Benchmark for C8H7NO4S (P-1)

Volume
- calculated, r2SCAN+rVV10: 9.79 Å³/atom
- expt.: 10.22 Å³/atom (150 K, diffraction)